Simulation summary

[evGW0] monoclinic magnesium wolframate, r2SCAN-optimized structure: calculated min. direct gap = 5.72 eV; vs experimental value: band gap = 4.06 eV (wolframite, monoclinic)
[MS2] La3Ni in Pnma: total magnetic moment per atom = 0.0 μ_B/atom